Simulation summary

| Formula | Space group | Case | Method | Remark | Calculated min. direct gap [eV] | measured |
|---|---|---|---|---|---|---|
| monoclinic Li4YTaO6 | C2, no. 5 | - | LDA | - | 3.939 | - |
| orthorhombic TlRbAu2O4 | Amm2, no. 38 | fixed CsRbAu2O4 cell | HSE06@PBE | - | 3.421 | - |
| Ge2BiSbTeSe4 | Cm | -2.4% biaxial strain in the (100) plane | PBE | - | 0.291 | - |
| cubic BaCaLaAsO6 | F-43m, no. 216 | - | HSE06@PBE | - | 5.189 | - |
| tetragonal NaCuSe | P4/nmm, no. 129 | - | r²SCAN0 | - | 2.199 | - |
| Li2TaNbO6 | R-3 | +0.5% uniaxial strain along [11-20] | HSE06@PBE | - | 4.916 | - |
| monoclinic Ga3PAsSb | Cm, no. 8 | - | r²SCAN+D3(BJ) | - | 0.888 | - |
| orthorhombic ordered Ge0.5Sn0.5O2 | Cmmm, no. 65 | - | PBE0 | - | 3.087 | - |
| orthorhombic ordered SnHf0.5Ti0.5O3 | Amm2, no. 38 | - | HSE06 | - | 3.031 | - |
| orthorhombic Al2BiPO8 | P222, no. 16 | - | LDA | - | 1.612 | - |
| SbI3 (antimony triiodide) | - | nanosheet | HSE06 | - | 2.952 | - |
| beta-magnesium chloride | - | - | r²SCAN+D4 | - | 6.458 | MgCl2 (R-3m): band gap = 7.5 eV (estimated from Cl K X-ray emission and absorption spectra) |
| Mo2S3Se | P3m1 | +1.5% biaxial strain in the (0001) plane | PBE0@PBE | - | 2.431 | - |
| rutile tin dioxide | P42/mnm, no. 136 | uniaxial [001] strain of +3%, laterally clamped | PBE0@PBE | - | 3.027 | unstrained SnO2 (tetragonal, P42/mnm): band gap = 3.6 eV |
| orthorhombic ordered SnS0.875Se0.125 | Fmm2, no. 42 | - | HSE06 | doubtful | 1.060 | - |
| rhombohedral RbLaAsCl | R3m, no. 160 | (0001) biaxial strain, ε = -0.5% | HSE06@PBE | - | 2.579 | - |
| tetragonal Ba3ZrHf2O9 | P4/mmm, no. 123 | - | r2SCAN | - | 4.039 | - |
| monoclinic ordered W0.5Mo0.5S2 | Pm, no. 6 | (001) biaxial strain, ε = +2.25% | PBE+D3(BJ) | - | 1.422 | unstrained W0.5Mo0.5S2 (alloy, P63/mmc): smallest direct gap = 1.86 eV (300 K, A exciton transition energy, exciton binding not added) |
| trigonal ordered In0.5Ga0.5N | P3m1, no. 156 | - | PBE0 | - | 1.924 | In0.5Ga0.5N (alloy, wurtzite, P63mc): band gap = 1.75 eV (film, 295 K, optical absorption) |
| trigonal Sc2GaN3 | P-3m1, no. 164 | fixed Sc2InN3 cell | HSE06 | - | 3.181 | - |
| cubic BaSrZrSnO6 | F-43m, no. 216 | - | revPBE | - | 4.482 | - |
| Al3P2Sb | Imm2 | on the lattice of Ga3P2Sb | r²SCAN0 | - | 2.343 | - |
| tetragonal Sn3ZnO4 | P4mm, no. 99 | - | PBE+D3(BJ) | - | 1.598 | - |
| monoclinic ordered Hf0.5Zr0.5Se2 | C2/m, no. 12 | (100) biaxial strain, ε = +1% | HSE06@PBE | doubtful: the step to a band edge, which was taken from another method's bands, may not hold here | 1.006 | - |
| monoclinic ordered Ge0.4Si0.6 | Cm, no. 8 | (010) biaxial strain, ε = -2% | LDA | doubtful: the gap is so narrow that the bands may be crossed or inverted | 0.739 | - |
| tetragonal Bi2LuAlO6 | P4/mmm, no. 123 | - | PBE | doubtful: the gap is so narrow that the bands may be crossed or inverted | 0.096 | - |
| BaPdF4 | I4/mcm | - | HSE06@PBE | - | 3.491 | - |
| beta-gallium nitride | - | uniaxial strain ε = +1.5% along [001] | PBE0@PBE | - | 3.320 | unstrained GaN (zincblende, F-43m): band gap = 3.3 eV (low temperature) |
| orthorhombic SnSi2Ge3 | Imm2, no. 44 | (001) biaxial strain, ε = +1.2% | GW (G₀W₀@PBE) | - | 1.080 | - |
| HT-clinoenstatite magnesium metasilicate | - | uniaxial [001] strain of +2%, laterally clamped | PBE+D3(BJ) | - | 4.528 | unstrained MgSiO3 (enstatite, Pbca): band gap = 8.8 eV (300 K, normal-incidence specular reflectance) |
| trigonal Y2InN3 | P-3m1, no. 164 | - | GW (G₀W₀@PBEsol) | - | 2.751 | - |
| AlGaO3 | R3c | +1% uniaxial strain along [0001] | HSE06@PBE | - | 5.674 | AlGaO3 (alloy, R-3c): band gap = 6.45 eV (film, XPS energy-loss onset) |